Calculations on orthorhombic K2 Se4 Zn3 (Ibam, #72) with r2SCAN+rVV10 yield an E<sub>form</sub> of -1.05 eV atom⁻¹.

Calculations on pyrite-type PtAs<sub>2</sub> with DFT (r2SCAN) yield an E<sub>form</sub> of -0.60 eV atom⁻¹. In the lab, it shows a formation enthalpy of -176 kJ/mol, or -0.607 eV per atom (give or take 0.051, at 298 K, from decomposition pressures by torsion effusion).